DFT results

DFT-r2SCAN gives RaNiCl6 [R-3m] (on the lattice of RaPdCl6) a calculated band gap of 0.3 eV.

AM05 gives MgTi2C [R-3m] a volume of 15 Å³ per atom.

DFT-HSE06 predicts that monoclinic Bi2O5 [No. 15] (constrained to the Sb2O5 lattice) has a calculated band gap of 0.7 eV.

DFT-r2SCAN predicts that Zr3Ta4C7 [R3m] (-4.5% biaxial strain in the (0001) plane) has a volume of 11 Å³ per atom.

GFN1-xTB (tight binding) gives tetragonal ordered Ga0.2Al0.8As [No. 119] a volume of 22 Å³ per atom.

DFT (LDA) gives monoclinic NpCuSe2 [No. 14] an energy of formation of -0.6 eV per atom.

vdW-DF-C09 predicts that CaIr2In2 [I4/mmm] has a calculated band gap of 0.0 eV.

rev-vdW-DF2 gives AlB3N3P [P-6m2] a volume of 14 Å³ per atom.

AM05 predicts that GaTaO4 [P1] has a calculated band gap of 3.0 eV. Measurements on GaTaO4 (P2/c) find a band gap of 4.61 eV (powder, diffuse reflectance).

DD-r²SCANH gives ramsdellite titanium dioxide [No. 62] (-1.5% [010] uniaxial strain) a calculated smallest direct gap of 4.700 eV. As measured, unstrained TiO2 (anatase, I41/amd) has a smallest direct gap of 3.5 eV.

DFT-PBEsol predicts that monoclinic CuCoP2O7 [No. 5] (external pressure of 16 GPa) has a calculated band gap of 0.0 eV.

DFT-PBEsol predicts that monoclinic Mg2Ta2O7 [No. 12] (-1% [100] uniaxial strain) has a hole mass (harmonic mean over directions) of 1.605 m_e, a median energy of the optical transitions of 8.391 eV, an energy relative to the unstrained cell of 0.644 meV/atom and a uniaxial stress, positive in tension of -1.499 GPa.

PET-OMAD-S (machine-learned potential) gives orthorhombic ordered Mg0.25Cd0.75Se0.75Te0.25 [No. 25] (biaxially strained by -1% in the (001) plane) an energy relative to the unstrained cell of 1.517 meV/atom and a mean in-plane stress, positive in tension of -1.064 GPa.

DFT-PBEsol predicts that orthorhombic CaV2O4 [No. 62] has a volume of 10 Å³ per atom. Experimentally, it has a volume of 10.54 Å³/atom (diffraction).

AM05 predicts that hexagonal FeGa6Ge2 [No. 189] has an energy of formation of 0.0 eV per atom.

DFT-PBEsol predicts that Mg2Cd2ZnO5 [Cm] (remark: doubtful) has a hole mass (harmonic mean over directions) of 0.624 m_e.

optB88-vdW+U gives monoclinic Au2HgSiSSe3 [No. 8] a mean electron mass of 0.37 electron masses.

DFT (LDA) predicts that MnCo [Pnma] has a calculated band gap of 0.0 eV.

DFT-PBEsol predicts that tetragonal TaFe6Al [No. 123] has a calculated band gap of 0.0 eV.

MACE-MPA-0 (machine-learned potential) gives orthorhombic CuAgSb2Se4 [No. 31] an energy of formation of -0.2 eV per atom.

GFN1-xTB (tight binding) predicts that 2H-niobium disulfide [No. 194] (uniaxial ε_[11-20] = +2%, ε⊥ = 0) (remark: doubtful: this method may have relaxed the cell to another structure than the given one) has a density of states within about 0.2 eV of the Fermi level of 1.059 states/eV per atom, an energy relative to the unstrained cell of -17.02 meV/atom and a uniaxial stress, positive in tension of -1.472 GPa.

HSE06+D3 gives C13H6Cl2N3O2 [P21/c] (-1.5% biaxial strain in the (001) plane) a calculated smallest direct gap of 1.201 eV.

MACE-MPA-0 (machine-learned potential) gives hexagonal GdPdSn [No. 189] (remark: without LO-TO splitting) a top optical phonon of 165 cm⁻¹.

DFT-HSE06 predicts that Zn8AlGa [C2/m] (-1.5% biaxial strain in the (001) plane, other dimensions held) (remark: doubtful: it relaxed to a cell whose proportions differ from the given one's by over 8%) has a calculated band gap of 0.0 eV.